strained cells' stresses (r2SCAN) run on Be1 Hg1 Se2 in #122, temperature: 600, bands: hse06, carriers: holes, doping: 19 finished: longitudinal modulus, as AMSET was given it = 103 GPa
r2SCAN+rVV10 run on Cl4 Ge1 in #14 finished: volume = 28.1 Å³/atom [expt.: volume 29.76 Å³/atom (193 K, diffraction)]
DFT-PBEsol run on Ba6Bi3O in Cmc21, wavelength: 633, thickness: 10 finished: yellowness b* = 2, chroma C* = 2, share of sunlight that a flat surface absorbs = 67 %, transmittance of daylight through a film 10 nm thick = 39 %, width of the hyperbolic range of photon energy = 0.00 eV, contrast of the reflectance between polarisations at 633 nm = 5 points
DFT (r2SCAN) run on LiMg2Ag2 in Cmcm, (041) surface finished: surface energy = 0.92 J/m2
an independent-particle absorption spectrum with spin-orbit coupling (r2SCAN, with G0W0's shift) run on In2 Se1 Te1 in #160, gap: G0W0, wavelength: 589, thickness: 500 finished: calculated height of the onset of absorption above the band gap with spin-orbit coupling = 0.08 eV, refractive index at 589 nm with spin-orbit coupling = 3.08, birefringence at 589 nm with spin-orbit coupling = 0.069
anisotropic Eliashberg theory in r2SCAN run on Cu4 K1 Se3 in #123 finished: superconducting temperature by anisotropic Eliashberg theory in r2SCAN, with any correction for spin-orbit coupling = 0.0 K
DFT (r2SCAN) run on Sb3Se4 in R-3m finished: ratio of the second-greatest to the greatest of the three principal plasma energies = 1, share of sunlight that a flat surface absorbs = 39 %, transmittance of daylight through a film 10 nm thick = 9 %, plasmonic quality −ε1/ε2 at 633 nm = 0.00, reflectance at 633 nm = 63 %, contrast of the reflectance between polarisations at 633 nm = 4 points
a fit to the RPA's screening (on r2SCAN's bands) run on In1 O2 Rb1 in #166 finished: inverse range of the screening = 1.40 Å⁻¹